DFT results

| Crystal | Symmetry | System | Theory | Mean atomic volume [Å³/atom] | expt. |
|---|---|---|---|---|---|
| tetragonal zirconium oxide | #137 | - | DFT (LDA) | 10.8 | volume = 11.13 Å³/atom (diffraction) |
| orthorhombic molybdic oxide | #52 | - | vdW-DF-C09 | 12.9 | MoO3 (Pnma): volume = 12.69 Å³/atom (diffraction) |
| trigonal ordered AlTe0.5Se0.25S0.25 | #156 | - | PBE+D3(BJ) | 26.6 | - |
| trigonal ordered MgS0.5Te0.5 | #156 | pressure: 1.5 GPa | DFT-PBE | 27.4 | - |
| rhombohedral Ag7CuO4 | #166 | - | BLYP+D3(BJ) | 17.4 | - |
| CoNiAl2 | P4/mmm | - | MACE-MPA-0 (machine-learned potential) | 11.8 | - |
| rhombohedral AlBiS3 | #161 | pressure: 1 GPa | PET-OMat-S (machine-learned potential) | 21.5 | - |
| tetragonal ordered CdTe0.5Se0.5 | #99 | - | rVV10 | 28.4 | - |
| orthorhombic CuMg2O3 | #71 | uniaxially strained by -1.6% along [010] | DFT-PBE | 9.6 | - |
| monoclinic BiRbO2 | #15 | - | DFT (r2SCAN) | 21.4 | - |
| tetragonal NbTiSr2O6 | #123 | - | DFT-PBEsol | 12.4 | - |
| Chevrel-phase SnMo6S8 | - | (10-10) biaxial strain, ε = -0.8% | GFN1-xTB (tight binding) | 18.6 | unstrained SnMo6S8 (R-3): volume = 18.43 Å³/atom (diffraction) |
| Li2AuTl | F-43m | - | DFT-PBE | 18.3 | volume = 17.56 Å³/atom (diffraction) |
| cubic AlAg2Li | #225 | - | DFT (LDA) | 14.8 | volume = 15.74 Å³/atom (diffraction) |
| trigonal ordered NbMoSe1.5Te2.5 | #156 | - | rev-vdW-DF2 | 24.1 | - |
| cubic niobium metal | #229 | - | DFT (r2SCAN) | 18.0 | volume = 18.07 Å³/atom (diffraction) |